Simulation summary

| crystal | space group | system | method | remark | result | lab value |
|---|---|---|---|---|---|---|
| alpha-WSnO₄ | - | shear strain of +3% between the [001] and [100] directions | PBEsol | - | hole eff. mass (directional harmonic avg.) 1.347 m₀; E_strain 1.162 meV atom⁻¹; τ 0.848 GPa | - |
| triclinic C₆H₄ClN₃ | P1̄ | pressure: 1 GPa | B3PW91 | - | calculated band gap Eg 4.10 eV | - |
| La3AsOS2 | C2/m | - | r2SCAN | doubtful | hole eff. mass (directional harmonic avg.) 1.748 m₀ | - |
| rhombohedral TiSn₃S₇Se | R3m | uniaxial ε_[0001] = +2%, ε⊥ = 0 | WC | - | electron effective mass 0.66 m₀ | - |
| monoclinic Cu₂P₂O₇ | P2₁/c | - | HSE06 | - | calculated band gap Eg 3.52 eV | - |
| cubic TiIr₂Al | Fm3̄m | - | MACE-MPA-0 (machine-learned potential) | - | E_f -0.93 eV atom⁻¹ | - |
| monoclinic Hf₂TiIrO₈ | C2/m | - | r2SCAN | - | shortest bond length from Ir to its first coordination sphere 1.972 Å; distance from Ir to its farthest first-shell neighbor 2.053 Å | - |
| orthorhombic Lu₂O₃ | Cmcm | -3% (010) biaxial strain, out-of-plane dimension fixed | PBEsol | - | median optical transition energy E_med 8.929 eV; E_strain 31.86 meV atom⁻¹; average of the two in-plane principal stresses (tension taken as positive) -14.03 GPa | - |
| orthorhombic In₂B₂NAs₃ | Amm2 | - | HSEsol | - | calculated band gap Eg 0.00 eV | - |
| trigonal RaIrPtSe₆ | P312 | - | PBEsol | - | density of electronic states g(E) within roughly 0.2 eV on either side of the Fermi level 0.789 states/eV per atom | - |
| CsScMnI6 | P312 | +3% biaxial strain in the (0001) plane | PBEsol | - | magnetic moment per atom 0.56 μB/atom | - |
| LaYRh2In4 | C2/m | at 1.5 GPa | LDA | - | density of electronic states g(E) within roughly 0.4 eV on either side of the Fermi level 0.509 states/eV per atom | - |
| RuCu3Al8 | C222 | - | PBEsol | - | volume per atom 14.8 Å³ per atom | - |
| rhombohedral MoTi₅ZrN₇ | R3m | - | SevenNet-l3i5 (machine-learned potential) | - | volume per atom 10.1 Å³ per atom | - |
| L21 Ni₂CuSn | - | -1% (111) biaxial strain | r2SCAN+SOC | - | volume per atom 12.8 Å³ per atom | unstrained Ni2CuSn (Fm-3m): volume 13.05 Å³/atom (diffraction) |
| orthorhombic Ta₃W₁₃ | Amm2 | - | OFR2 | doubtful: it includes the strain energy of another functional's geometry | E_f -0.06 eV atom⁻¹ | - |
| Fe5CoNi | R3m | - | TM | - | density of electronic states g(E) within roughly 0.2 eV on either side of the Fermi level 1.244 states/eV per atom; spin polarisation of the electronic states near the Fermi level -0.97 %; maximum spin magnetic moment on a single atom 1.621 Bohr magnetons | - |
| A7 P | - | uniaxially strained by -1% along [11̄00] | PBEsol+D3(BJ) | - | density of electronic states g(E) within roughly 0.2 eV on either side of the Fermi level 0.195 states/eV per atom; mean Fermi speed 6.353 10⁵ m/s | - |
| cubic NbMo | Pm3̄m | uniaxial ε_[110] = -3%, ε⊥ = 0 | PBEsol | doubtful: differences from other cells or methods may come from unequal k-meshes, smearings or other settings; without LO-TO splitting | top zone-centre optical mode 273 1/cm | - |
| orthorhombic Cu₄Mg₂SiGeS₈ | Amm2 | - | SevenNet-l3i5 (machine-learned potential) | without LO-TO splitting | top zone-centre optical mode 480 1/cm | - |
| monoclinic CoNiSn₂ | P2₁/m | - | HSE06 | - | density of electronic states g(E) within roughly 0.2 eV on either side of the Fermi level 0.329 states/eV per atom | - |
| monoclinic Sn₂CuO₃ | P2₁/m | - | r2SCAN+rVV10 | - | mean distance d_avg of the 4 nearest atoms from the Cu site 1.950 Å | - |
| rhombohedral BaNi₃ | R3̄m | - | r2SCAN | - | E_f 0.01 eV atom⁻¹ | - |
| triclinic C₆H₁₂Bi₂O₈ | P1̄ | - | rVV10 | - | volume per atom 11.6 Å³ per atom | - |